Computed values

Calculations on Hg2Sn2S3Te (P4mm) with DFT (PBEsol) yield a volume of 24 Å³/atom.
With HSE06 hybrid DFT, we obtain for BaCaMnO$_{4}$ (I4mm) (+1% uniaxial deformation along [001]) a volume of 13 Å³/atom.
With DFT-LDA, we obtain for AuGaGeSe$_{4}$ (I$\bar{4}$) a volume of 23 Å³/atom.
Calculations on trigonal Na₂UF₆ (P321) with SevenNet-0 (machine-learned potential) yield a volume of 13 Å³/atom. In the lab, Na2UF6 (P3) shows a volume of 13.01 Å³/atom (diffraction).
With PET-OMat-S (machine-learned potential), we obtain for LiNbCoAl (P-43m) a volume of 14 Å³/atom.
With r2SCAN meta-GGA, we obtain for PuCo2 (Fd-3m) (remark: doubtful: the cell isn't fully relaxed) a volume of 15 Å³/atom. As measured, it has a volume of 14.55 Å³/atom (diffraction).
Calculations on MgSc$_{2}$Se$_{2}$Te$_{2}$ (C2) with PET-MAD-S 1.6 (machine-learned potential) yield a volume of 33 Å³/atom.
Calculations on V$_{3}$PdCu (I4mm) (+3% biaxial strain parallel to (001)) with r2SCAN meta-GGA yield a volume of 14 Å³/atom.
With r2SCAN meta-GGA, we obtain for Sn$_{2}$Cd$_{3}$Se$_{2}$Te$_{3}$ (C2/m) a volume of 28 Å³/atom.
Calculations on SrBi$_{2}$O$_{6}$ (P$\bar{3}$1m) with SevenNet-0 (machine-learned potential) yield a volume of 17 Å³/atom. As measured, SrBi2O6 (P-31m) has a volume of 15.77 Å³/atom (diffraction).
With DFT (PBEsol), we obtain for Ti$_{3}$Mo$_{2}$Ru$_{5}$ (P4/mmm) a volume of 14 Å³/atom.
With DFT (PBEsol), we obtain for Cu3PSe4 (Pmn21) (-2% biaxial strain in the (001) plane) a volume of 20 Å³/atom. In experiments on unstrained Cu3PSe4 (Pmn21), the volume is 20.39 Å³/atom (diffraction).
Calculations on γ-MoC (P$\bar{6}$m2) with mBEEF yield a volume of 10 Å³/atom.
With r2SCAN meta-GGA, we obtain for Mg$_{2}$Ir$_{2}$Ga$_{3}$ (C2/m) (+1.2% biaxial strain parallel to (001)) a volume of 17 Å³/atom.
Calculations on In3Ag2Co2Sb3 (P3m1) (at 4 GPa) with HSE06 hybrid DFT yield a volume of 20 Å³/atom.
With DFT (PBEsol), we obtain for Mo$_{3}$Co$_{3}$Cu (R3m) (at 8 GPa) a volume of 12 Å³/atom.
Calculations on CoPSe (P2$_{1}$3) with HSE06 hybrid DFT yield a volume of 14 Å³/atom.
With DFT-LDA, we obtain for Ti3Sn (Pm-3m) (+0.8% biaxial strain in the (001) plane) a volume of 17 Å³/atom.
With r2SCAN meta-GGA, we obtain for Rh$_{2}$ZnPdBi$_{8}$ (Cmmm) a volume of 26 Å³/atom.
Calculations on cubic CaF$_{2}$ with SCAN+rVV10 yield a volume of 13 Å³/atom. As measured, it has a volume of 13.59 Å³/atom (diffraction).
With HSE06 hybrid DFT, we obtain for Ba2PdNiSb2 (P-6m2) a volume of 29 Å³/atom.
Calculations on Sr$_{2}$Ag$_{2}$CoO$_{2}$Se$_{2}$ (I4/mmm) with DFT (PBEsol) yield a volume of 17 Å³/atom.
With r²SCAN+SOC, we obtain for Na$_{2}$ThAs$_{2}$ (P$\bar{3}$m1) a volume of 26 Å³/atom.
With r2SCAN meta-GGA, we obtain for Ni2In-type CaH$_{2}$ (P6$_{3}$/mmc) (unrelaxed symmetry: Cmcm) a volume of 11 Å³/atom. Experiment gives CaH2 (Pnma) a volume of 12.23 Å³/atom (293 K, diffraction).